First-principles data

delafossite CuGaO2 [R-3m], +0.5% biaxial strain in the (10-10) plane
functional: GW (G₀W₀@PBEsol)
calculated minimum direct band gap: 3.028 eV
observed: unstrained CuGaO2 (Pna21): band gap 1.47 eV (powder, diffuse reflectance absorption edge)

B$_{4}$P$_{3}$Sb [#156]
functional: HSE
calculated minimum direct band gap: 1.954 eV

AlNaPH [#186], 2.5 GPa
functional: r2SCAN0
calculated minimum direct band gap: 4.774 eV

C$_{2}$HgN$_{2}$S$_{2}$ [#12]
functional: optPBE-vdW
calculated minimum direct band gap: 2.151 eV

Al$_{2}$GaInP$_{4}$ [#111]
functional: HSE
calculated minimum direct band gap: 2.340 eV

Mg$_{7}$CaO$_{8}$ [#156]
functional: r2SCAN0+SOC
calculated minimum direct band gap: 6.191 eV

Mg$_{3}$HgS$_{2}$Te$_{2}$ [#156]
functional: HSE
calculated minimum direct band gap: 1.263 eV

GaAlPAs [R3m], -3% uniaxial strain along [0001], other dimensions held
functional: HSE
calculated minimum direct band gap: 1.933 eV
ΔE vs. the undeformed cell: 10.74 meV/atom
uniaxial stress (tension positive): -5.075 GPa

TiSeHI [#160]
functional: PBE0
calculated minimum direct band gap: 2.789 eV

GeC [#166]
functional: GGA-PBEsol
calculated minimum direct band gap: 1.695 eV

BeO [P42/mnm], +3% uniaxial strain along [100]
functional: HSE
calculated minimum direct band gap: 9.032 eV
observed: unstrained BeO (P63mc): band gap 10.59 eV (ground-state structure, not zinc-blende)

SrBa$_{3}$Si$_{2}$S$_{8}$ [#5]
functional: WC
calculated minimum direct band gap: 3.160 eV

HgSrBaP$_{2}$ [#36]
functional: r2SCAN0+SOC
calculated minimum direct band gap: 1.807 eV

Ga$_{4}$InCuS$_{8}$ [#111], same cell size and shape as CuInGa$_{4}$Se$_{8}$
functional: HSE
calculated minimum direct band gap: 1.610 eV

RhPSe [#198]
functional: HSEsol+SOC
calculated minimum direct band gap: 2.182 eV

HfO$_{2}$ [#137]
functional: GLLB-SC
calculated minimum direct band gap: 7.904 eV
observed: HfO2 (phase not stated): smallest direct gap 5.9 eV